Calculated properties

Formula & Symmetry & System & Functional & Remark & Result & lab value \\
\hline
Zn5Se4S & P3m1 & - & r2SCAN + SOC & - & undoped carriers of each sign (900 K) 2.6e+14 per cm³ & - \\
triclinic Sr4ZrN4 & P-1, no. 2 & for T = 600 K & r2SCAN & - & lattice thermal conductivity within one 100 nm grain (a) 1.4 W/(m K); lattice thermal conductivity within one 100 nm grain (b) 1.4 W/(m K); lattice thermal conductivity within one 100 nm grain (c) 1.4 W/(m K) & - \\
monoclinic Mg2Ni3O8 & C2/m, no. 12 & - & r2SCAN+U & - & strongest infrared line 590 cm-1; strongest infrared line's intensity 1405 km/mol; total infrared intensity 7074 km/mol; highest polar longitudinal frequency 727 cm-1 & - \\
orthorhombic Nd3SbO7 & Cmcm, no. 63 & - & r2SCAN & - & rms displacement at 298 K (O, a) 0.096 Å; rms displacement at 298 K (O, b) 0.085 Å; rms displacement at 298 K (O, c) 0.076 Å & - \\
monoclinic CaV2O6 & C2/m, no. 12 & - & r2SCAN & - & mean on site force constant (Ca) 125 N/m; mean on site force constant (V) 602 N/m; mean on site force constant (O) 246 N/m & - \\
YTe3 & Cmcm & - & PBEsol + SOC & - & electron phonon coupling lambda 0.35; three lowest branches share of lambda 13 %; superconducting temperature 0.00 K; superconducting temperature anisotropic 0.19 K; Sommerfeld coefficient with phonon enhancement 3.2 mJ/(K² mol of formula units); states of both spins at Fermi level 0.25 per eV per atom & - \\
trigonal Ti3TaAl2C2 & P3m1, no. 156 & - & PBEsol + SOC & - & superconducting temperature at other mu star (0.10) 0.00 K; superconducting temperature at other mu star (0.16) 0.00 K & - \\
2H-WS2 & - & for T = 600 K & r2SCAN+rVV10 & - & frequency below which heat is carried in 100 nm grains (50%) 110 cm-1; frequency below which heat is carried in 100 nm grains (90%) 153 cm-1 & - \\
cubic Fr2LiBiBr6 & Fm-3m, no. 225 & - & r2SCAN+rVV10 & - & rms displacement along one axis at 298 K (Fr) 0.173 Å; rms displacement along one axis at 298 K (Li) 0.200 Å; rms displacement along one axis at 298 K (Bi) 0.119 Å; rms displacement along one axis at 298 K (Br) 0.176 Å & - \\
orthorhombic SrCaMgAsP & Cmc21, no. 36 & for T = 600 K & r2SCAN+rVV10 & - & frequency below which heat is carried (50%) 51 cm-1; frequency below which heat is carried (90%) 140 cm-1 & - \\
AgNb2F12 & P-1 & - & r2SCAN+rVV10 & - & vibrational free energy (50 K) 53 meV/atom; vibrational free energy (100 K) 49 meV/atom; vibrational free energy (200 K) 34 meV/atom; vibrational free energy (298 K) 9 meV/atom; vibrational free energy (600 K) -103 meV/atom; vibrational free energy (1000 K) -309 meV/atom & - \\
orthorhombic KCaF3 & Pnma, no. 62 & - & r2SCAN & - & rms displacement along one axis at 0 K (K) 0.065 Å; rms displacement along one axis at 0 K (Ca) 0.048 Å; rms displacement along one axis at 0 K (F) 0.075 Å & - \\
monoclinic LiTaSiO5 & C2/c, no. 15 & - & r2SCAN & - & volume 12 Å³/atom & LiTaSiO5 (P21/c): volume = 11.91 Å³/atom (diffraction) \\
monoclinic Ba2Cu2ZrSe5 & C2/m, no. 12 & - & r2SCAN+rVV10 & - & rms displacement at 298 K (Ba, a) 0.111 Å; rms displacement at 298 K (Ba, b) 0.092 Å; rms displacement at 298 K (Ba, c) 0.130 Å; rms displacement at 298 K (Cu, a) 0.116 Å; rms displacement at 298 K (Cu, b) 0.132 Å; rms displacement at 298 K (Cu, c) 0.116 Å & - \\
inverse perovskite La3InN & - & - & r2SCAN & - & plasma energy 3.1 eV; root mean square Fermi speed 0.47 ×10⁶ m/s; states of both spins at Fermi level 0.44 per eV per atom; electron phonon coupling lambda 0.33; transport electron phonon coupling 0.34; phonon energy below which half of the transport coupling lies 13 meV & - \\
triclinic SrAg2GeSeS3 & P1, no. 1 & electrons & r2SCAN + SOC & The undoped crystal's own electrons and holes change the coefficient by 10 μV/K or more up to 10¹⁸ per cm³ at 900 K, and the second set's often at heavier doping and lower temperature too. Those values hang on the gap, and on giving electrons and holes the same relaxation time. r2SCAN usually makes a gap too narrow. HSE06 gives these bands a gap of 1.25 eV & highest power factor over relaxation time (with a coefficient of at least 100 microvolt per K, 300 K) 3.1 ×10¹⁰ W/(m K² s); highest power factor over relaxation time (with a coefficient of at least 100 microvolt per K, 600 K) 13 ×10¹⁰ W/(m K² s); highest power factor over relaxation time (with a coefficient of at least 100 microvolt per K, 900 K) 28 ×10¹⁰ W/(m K² s) & - \\
Cd2OS & Cm & electrons & r2SCAN + SOC & The undoped crystal's own electrons and holes change the coefficient by 10 μV/K or more up to 10¹⁸ per cm³ at 900 K, and the second set's often at heavier doping and lower temperature too. Those values hang on the gap, and on giving electrons and holes the same relaxation time. r2SCAN usually makes a gap too narrow. HSE06 gives these bands a gap of 1.19 eV & Seebeck coefficient at 600 K (doping 1e+18 per cm³) -310 μV/K; Seebeck coefficient at 600 K (doping 1e+19 per cm³) -142 μV/K; Seebeck coefficient at 600 K (doping 1e+20 per cm³) -48 μV/K & - \\
trigonal BaGaGeH & P3m1, no. 156 & - & r2SCAN & - & mean on site force constant (Ba) 77 N/m; mean on site force constant (Ga) 124 N/m; mean on site force constant (Ge) 109 N/m; mean on site force constant (H) 61 N/m & - \\
orthorhombic PtGe2 & Pnnm, no. 58 & - & PBEsol + SOC & - & electron phonon coupling lambda 0.38; three lowest branches share of lambda 36 %; superconducting temperature 0.15 K; superconducting temperature anisotropic 0.17 K; superconducting temperature by McMillan's formula 0.18 K; superconducting temperature by Allen and Dynes formula 0.18 K & - \\
monoclinic LuMoO4 & C2/c, no. 15 & - & PBEsol+U & - & highest polar longitudinal frequency 818 cm-1 & - \\
MgZnSe2 & P3m1 & - & r2SCAN+rVV10 and r2SCAN & - & largest shear thickness coupling k2 2.4 %; largest clamped film e31f 0.27 C/m²; largest harvesting figure 1.0 GPa & - \\
SmVO4 & I41/a & at 300 K & r2SCAN & - & lattice thermal conductivity within one 100 nm grain (a) 4.9 W/(m K); lattice thermal conductivity within one 100 nm grain (b) 4.9 W/(m K); lattice thermal conductivity within one 100 nm grain (c) 3.9 W/(m K) & - \\
tetragonal MgBeSi2P4 & I-4, no. 82 & holes & r2SCAN + SOC & - & highest power factor over relaxation time (300 K) 25 ×10¹⁰ W/(m K² s); highest power factor over relaxation time (600 K) 69 ×10¹⁰ W/(m K² s); highest power factor over relaxation time (900 K) 100 ×10¹⁰ W/(m K² s) & - \\
SmBS3 & Pna21 & - & r2SCAN & - & highest phonon frequency 897 cm-1; highest longitudinal phonon frequency at gamma 897 cm-1; mean phonon frequency 298 cm-1; Debye temperature of the mean phonon frequency 572 K; widest phonon gap 347 cm-1; zero point energy 55.4 meV/atom & - \\
alpha-ZnCl2 & - & - & r2SCAN and r2SCAN+rVV10 & - & refractive indices for light polarised (across c) 1.720; refractive indices for light polarised (along c) 1.753 & refractive index = 1.687 (α, at 589 nm, in the basal plane), refractive index = 1.713 (α, at 589 nm, along c) \\
AgGa(SeO4)2 & C2/m & electrons & r2SCAN + SOC & - & Seebeck coefficient at 600 K (doping 1e+18 per cm³) -475 μV/K; Seebeck coefficient at 600 K (doping 1e+19 per cm³) -280 μV/K; Seebeck coefficient at 600 K (doping 1e+20 per cm³) -111 μV/K & - \\
orthorhombic LiInSiO4 & Pnma, no. 62 & electrons & r2SCAN + SOC & - & Seebeck coefficient at 600 K (doping 1e+18 per cm³) -472 μV/K; Seebeck coefficient at 600 K (doping 1e+19 per cm³) -277 μV/K; Seebeck coefficient at 600 K (doping 1e+20 per cm³) -109 μV/K & - \\
Sr2MgAs2 & Cmc21 & - & r2SCAN+rVV10 and r2SCAN & - & elastic constant (C11) 98.4 GPa; elastic constant (C12) 27.1 GPa; elastic constant (C13) 27.3 GPa; elastic constant (C22) 74.8 GPa; elastic constant (C23) 30.9 GPa; elastic constant (C33) 59.9 GPa & - \\
Mn3Al10 & P63/mmc & - & r2SCAN & - & rms displacement at 298 K (Mn, c) 0.063 Å; rms displacement at 298 K (Mn, perpendicular to c) 0.064 Å; rms displacement at 298 K (Al, c) 0.087 Å; rms displacement at 298 K (Al, perpendicular to c) 0.078 Å & - \\
monoclinic ThTe3 & P21/m, no. 11 & holes & r2SCAN + SOC & The undoped crystal's own electrons and holes change the coefficient by 10 μV/K or more up to 10¹⁹ per cm³ at 600 K and up to 10²⁰ at 900 K, and the second set's often at heavier doping and lower temperature too. Those values, of which some even have their sign reversed, hang on the gap, and on giving electrons and holes the same relaxation time. r2SCAN usually makes a gap too narrow. HSE06 gives these bands a gap of 0.76 eV & highest power factor over relaxation time (300 K) 6.0 ×10¹⁰ W/(m K² s); highest power factor over relaxation time (600 K) 16 ×10¹⁰ W/(m K² s); highest power factor over relaxation time (900 K) 25 ×10¹⁰ W/(m K² s) & - \\
perovskite CaZrS3 & - & - & r2SCAN & - & strongest infrared line 121 cm-1; strongest infrared line's intensity 674 km/mol; total infrared intensity 5448 km/mol; highest polar longitudinal frequency 397 cm-1 & - \\
trigonal BaSbAsO6 & P312, no. 149 & - & r2SCAN & - & rms displacement along one axis at 298 K (Ba) 0.092 Å; rms displacement along one axis at 298 K (Sb) 0.068 Å; rms displacement along one axis at 298 K (As) 0.069 Å; rms displacement along one axis at 298 K (O) 0.088 Å & - \\